Calculated properties

Sr2Mn2O5 [Pbam], FM ordering
functional: WC
largest spin moment on one atom: 3.247 μB
measured: Sr2Mn2O5 (Pbam): ordered moment = 3.44 μB (for Mn, at 20 K, by neutron diffraction, on a powder)

Ta4C3Si [P63/mmc]
functional: DFT (PBEsol)
density of states within about 0.4 eV of the Fermi level: 0.370 states/eV per atom
shear modulus (Hill average): 159.4 GPa
Young's modulus (Hill average): 402.4 GPa
elastic constant C11: 453.0 GPa
elastic constant C12: 192.4 GPa
elastic constant C13: 207.8 GPa

ordered SnS0.2Se0.4Te0.4 [Cm]
functional: PET-OMat-S (machine-learned potential)
bulk modulus: 30 GPa

double perovskite Cs2AgInF6
functional: DFT (PBE)
remark: without LO-TO splitting
top optical phonon: 453 cm⁻¹

NaTaO3 [R-3]
functional: DFT (PBEsol)
remark: without LO-TO splitting
top optical phonon: 780 cm⁻¹

ordered Ga0.5In0.5N [P3m1]
functional: PET-OMAD-S (machine-learned potential)
remark: without LO-TO splitting
top optical phonon: 671 cm⁻¹

Rb2CrI6O18 [P-1]
functional: PBE+U
lattice constant a: 7.720 Å
lattice constant b: 7.803 Å
lattice constant c: 7.810 Å

BaPbF2Cl2 [R-3m]
functional: PET-MAD-S 1.6 (machine-learned potential)
elastic constant C44: 11.55 GPa

EuGe2-type BaSi2, +1.5% shear deformation between [11-20] and [0001]
functional: DFT (PBE)
density of states within about 0.2 eV of the Fermi level: 0.330 states/eV per atom
energy relative to the unstrained cell: 0.851 meV/atom
shear stress: 0.710 GPa

ordered Mg0.1Cd0.1Zn0.8Se [P3m1], (10-10)-plane biaxial strain: -1.5%
functional: r2SCAN meta-GGA
hole mass (harmonic mean over directions): 0.510 m_e
energy relative to the unstrained cell: 3.900 meV/atom
mean in-plane stress, positive in tension: -1.671 GPa

ordered Ba0.5Sr0.5ZrO3 [Imm2], (010)-plane biaxial strain: -1%
functional: rigid-ion Morse (force field)
energy relative to the unstrained cell: 3.957 meV/atom
mean in-plane stress, positive in tension: -4.479 GPa

CuPt-ordered In0.5Ga0.5Sb, (0001)-plane biaxial strain: -1.6%
functional: PBE+D3(BJ)
remark: without LO-TO splitting
top optical phonon: 224 cm⁻¹

VMnP2S6 [C2]
functional: DFT (PBE)
largest spin moment on one atom: 4.169 μB

scheelite-type NaO4I [I41/a], -1.5% biaxial strain in the (001) plane
functional: HSE06@PBE
computed band gap: 3.93 eV

Li4CaHgSn2 [R-3m]
functional: vdW-DF-cx
computed band gap: 0.00 eV

Tl3AsO3 [R3m]
functional: rSCAN
computed band gap: 1.49 eV

Cs2CuAlCl6 [Fm-3m], on the lattice of Cs2CuAlBr6
functional: HSE03
computed smallest direct gap: 2.516 eV

Ag3In3BiSb [Pm]
functional: DFT (PBE)
energy of formation: 0.04 eV per atom

Pd6GeSi2 [P-62m]
functional: DFT-LDA
energy of formation: -0.67 eV per atom

ordered Cd0.25Zn0.75O [R3m]
functional: DFT (PBE)
remark: doubtful: the gap is so narrow that the bands may be crossed or inverted
computed smallest direct gap: 0.127 eV
measured: Cd0.25Zn0.75O (alloy, P63mc): band gap = 2.46 eV (film, near-band-edge luminescence)

HAlO2 [Pmn21]
functional: TPSS
computed smallest direct gap: 6.242 eV

PbAl2HfO6 [I-42m]
functional: mBJ
remark: doubtful
hole mass (harmonic mean over directions): 0.838 m_e

AsF5 [I4/m], (001)-plane biaxial strain: +0.5%
functional: GLLB-SC
computed smallest direct gap: 6.637 eV

CoCu [P-6m2]
functional: EAM (force field)
shear modulus (Hill average): 60.99 GPa
Young's modulus (Hill average): 159.9 GPa
elastic constant C11: 236.3 GPa
elastic constant C12: 120.5 GPa
elastic constant C13: 71.94 GPa
elastic constant C33: 267.9 GPa